First-principles data

At the SevenNet-l3i5 (machine-learned potential) level, Co2RuTa (P4/mmm) shows a wavenumber of the lowest-lying optical phonon at the Brillouin zone centre (negative if imaginary) of 66.48 cm⁻¹.

According to DFT (PBE), Mg3Be (P63/mmc) (remark: doubtful: the cell and its end members may not have kept one structure) has an alloy formation energy referenced to the P63/mmc phases of beryllium and magnesium of 244.5 meV per atom.

At the WC level, wurtzite AlN (P63mc) (+2% biaxial strain in the (0001) plane) shows a hole conductivity effective mass (directional harmonic mean) of 0.645 mₑ.

According to LDA (VWN), NbTaN2 (P-6m2) (lattice fixed to that of TaNbC2) (remark: doubtful) has an electronic density of states near the Fermi level (within about 0.2 eV) of 0.100 states/eV per atom.

When Ga2Y (P6/mmm) at ambient pressure is measured, the volume is 21.10 Å³/atom (diffraction). At the DFT (r2SCAN) level, Ga2Y (P6/mmm) (under an applied pressure of 4 GPa) shows a cell volume per atom of 19.9 A^3/atom.

According to PBEsol0, cubic Rb2Se has a computed minimum direct band gap of 3.571 eV.

Experiment gives YCu (Pm-3m) a C11 of 113.4 GPa (300 K, experiment quoted from Morris et al. 2004) and a C12 of 48.4 GPa (300 K, experiment quoted from Morris et al. 2004). At the DFT (PBEsol) level, YCu (Pm-3m) shows an electronic density of states near the Fermi level (within about 0.2 eV) of 0.568 states/eV per atom, a Fermi-surface average of v_F of 5.974 10⁵ m/s, a G_Hill of 37.94 GPa, a Hill Young's modulus E_H of 97.81 GPa, a C11 of 123.6 GPa and a C12 of 54.20 GPa.

At the DFT (PBEsol) level, AlSc2N3 (I4/mmm) shows a bulk modulus K of 218 GPa.

As measured, unstrained ZnO (P63mc) has a hole mass of 0.59 m_e (overall value). According to GLLB-SC, wurtzite ZnO (P63mc) (-0.8% biaxial strain in the (0001) plane) has a hole conductivity effective mass (directional harmonic mean) of 0.697 mₑ.

Experiment gives unstrained AuScGe (P63mc) a volume of 18.34 Å³/atom (diffraction). At the PET-OMat-S (machine-learned potential) level, AuScGe (P63mc) (biaxially strained by -1.5% in the (0001) plane) shows a cell volume per atom of 18.6 A^3/atom.

At the MACE-MPA-0 (machine-learned potential) level, Zn2SSe (P3m1) (biaxially strained by -1% in the (0001) plane) shows a cell volume per atom of 21.7 A^3/atom.

According to DFT (PBEsol), Cd3MgS4 (P-4m2) has a bulk modulus K of 61 GPa.

At the DFT (r2SCAN) level, GaBAs2 (R3m) (biaxially strained by -1.5% in the (0001) plane) shows an out-of-plane strain ε_⊥ for the (0001) orientation of 0.514 %.

When unstrained ZnS (F-43m) is measured, the highest zone-centre phonon is 277 cm⁻¹ (Raman scattering at room temperature). At the AM05 level, hexagonal ZnS (+1% strain applied along the [0001] axis) (remark: without LO-TO splitting) shows a highest Γ-point phonon frequency of 328 cm⁻¹.

In the lab, Al2S3 (α, P61) shows a band gap of 4.1 eV (300 K). According to DFT (PBE), Al2S3 (Cc) has a computed minimum direct band gap of 2.811 eV.

Measurements on SiO2 (quartz, P3121) at ambient pressure find a thermal conductivity of 5.96 W/(m K) (in the basal plane, 323 K). According to DFT (PBEsol), low quartz (SiO2) (under an applied pressure of 8 GPa) (remark: doubtful) has an in-plane (⊥ c) lattice thermal conductivity at 300 K of 8.386 W/(m·K).

According to MEAM (force field), Ti (P6/mmm) (remark: without LO-TO splitting) has a highest Γ-point phonon frequency of 253 cm⁻¹.

At the DFT (PBEsol) level, CuAl2-type In2Ag shows a ρ_ab (phonon-limited, 300 K) of 9.777 μΩ-cm, a 300 K lattice-scattering resistivity along c of 11.38 μΩ-cm, an e-ph coupling constant of 0.619 and an electron mean free path at 300 K of 9.787 nm.

At the DFT (r2SCAN) level, rock-salt HfC shows an electronic density of states near the Fermi level (within about 0.4 eV) of 0.128 states/eV per atom, a ħω_p (directional average) of 3.670 eV and an orientationally averaged ρλ figure of merit of 27.97 10⁻¹⁶ Ω m².

At the GW (G0W0@PBE) level, AlInScN3 (P3m1) shows a computed energy gap of 2.81 eV.

According to LDA+SOC, W2Nb (P-3m1) has an electronic density of states near the Fermi level (within about 0.2 eV) of 0.456 states/eV per atom and a Fermi-surface average of v_F of 7.658 10⁵ m/s.

At the DFT (PBE) level, Zr3NbN4 (Pm-3m) shows an electronic density of states near the Fermi level (within about 0.2 eV) of 0.413 states/eV per atom.

According to WC, InAlSb2 (P-4m2) has a hole conductivity effective mass (directional harmonic mean) of 0.075 mₑ.

According to DFT (PBEsol), GeSiC2 (P-4m2) has a cell volume per atom of 11.1 A^3/atom.

At the DFT (PBEsol) level, rock-salt SrTe (Fm-3m) (biaxially strained by +1.6% in the (001) plane) shows a wavenumber of the lowest-lying optical phonon at the Brillouin zone centre (negative if imaginary) of 106.1 cm⁻¹, a mean κ_lat (T = 300 K) of 7.578 W/(m·K), an in-plane (⊥ c) lattice thermal conductivity at 300 K of 6.921 W/(m·K), a lattice thermal conductivity in the c direction at 300 K of 8.891 W/(m·K) and a directionally averaged lattice thermal conductivity at 300 K without isotope scattering of 7.801 W/(m·K).

At the optB88-vdW level, B2 AlCo (Pm-3m) shows an electronic density of states near the Fermi level (within about 0.2 eV) of 0.411 states/eV per atom.

As measured, BaSe (Fm-3m) has a volume of 35.94 Å³/atom (diffraction). According to DFT (r2SCAN), B1 BaSe has a cell volume per atom of 36.7 A^3/atom.

According to DFT (PBEsol), LuAsO4 (I41/amd) has a computed energy gap of 3.61 eV.

At the DFT (PBE) level, rock-salt BaS (Fm-3m) (-1.5% biaxial strain in the (111) plane) shows an average electron effective mass of 0.42 mₑ.

According to PET-OMat-S (machine-learned potential), InScN2 (R-3m) has a bulk modulus K of 176 GPa.

At the DFT (PBE) level, tetragonal TiPbO3 (under an applied pressure of 20 GPa) shows a computed minimum direct band gap of 1.587 eV.

At the PET-OMAD-S (machine-learned potential) level, Ca3Ga3SnGe2H3 (R3) shows a G_Hill of 30.69 GPa, a Hill Young's modulus E_H of 76.68 GPa, a highest Gamma-point phonon wavenumber of the calculated cell of 1217 cm⁻¹, a ΔE_mix vs. P3m1 CaGaGeH and P3m1 CaGaSnH of 6.141 meV per atom, a Poisson's ratio (Voigt–Reuss–Hill average) of 0.249 and a longitudinal sound velocity v_l (polycrystalline) of 4.449 km s⁻¹.